{"compound": "Mg₂Cd₃STe₄", "space_group": "Cm", "method": "DFT-LDA", "remark": "doubtful: it includes the strain energy of another functional's geometry", "formation energy [eV/atom]": -0.58}
{"compound": "Rb4Au7Sn2", "space_group": "R-3m", "system": "+0.75% biaxial strain in the (11-20) plane", "method": "WC", "density of states within about 0.4 eV of the Fermi level [states/eV per atom]": 0.227, "energy relative to the unstrained cell [meV/atom]": 0.371, "mean in-plane stress, positive in tension [GPa]": 0.294}
{"compound": "ZrPtSi", "space_group": "F4̄3m", "method": "HSE03", "calculated band gap [eV]": 1.57}
{"compound": "tetragonal GeO₂", "method": "GGA-PBEsol", "shear modulus (Hill average) [GPa]": 133.8, "Young's modulus (Hill average) [GPa]": 338.8, "elastic constant C11 [GPa]": 301.7, "elastic constant C13 [GPa]": 174.7, "elastic constant C33 [GPa]": 554.5, "elastic constant C44 [GPa]": 145.3, "experiment": "shear modulus 150 GPa (tetragonal), Young's modulus 378 GPa (tetragonal), C11 337.2 GPa (rutile structure, 298 K), C13 187.4 GPa (rutile structure, 298 K), C33 599.4 GPa (single crystal, ultrasonics), C44 161.5 GPa (rutile structure, 298 K)"}
{"compound": "CuAsCl₄", "space_group": "C2/m", "method": "DFT-LDA", "remark": "doubtful: the gap is so narrow that the bands may be inverted", "hole mass (harmonic mean over directions) [m_e]": 1.660}
{"compound": "YBiSbO₄Br", "space_group": "I4/mmm", "system": "(001) biaxial strain, ε = -0.75%", "method": "GGA-PBEsol", "lattice constant a [Å]": 5.360, "lattice constant c [Å]": 18.07, "density [g/cm³]": 7.209, "mean distance to the nearest neighbour [Å]": 2.312, "shortest distance from Y to its first shell of neighbours [Å]": 2.346, "longest distance from Y to its first shell of neighbours [Å]": 2.346}
{"compound": "ordered GaAs₀.₈Sb₀.₂", "space_group": "Cm", "method": "GGA-PBEsol", "shortest distance from Sb to its first shell of neighbours [Å]": 2.594, "longest distance from Sb to its first shell of neighbours [Å]": 2.627}
{"compound": "B2 NiAl", "space_group": "Pm3̄m", "system": "(111) biaxial strain, ε = -0.75%", "method": "EAM (force field)", "volume [Å³/atom]": 11.2, "experiment": "unstrained NiAl (Pm-3m): volume 11.96 Å³/atom (diffraction)"}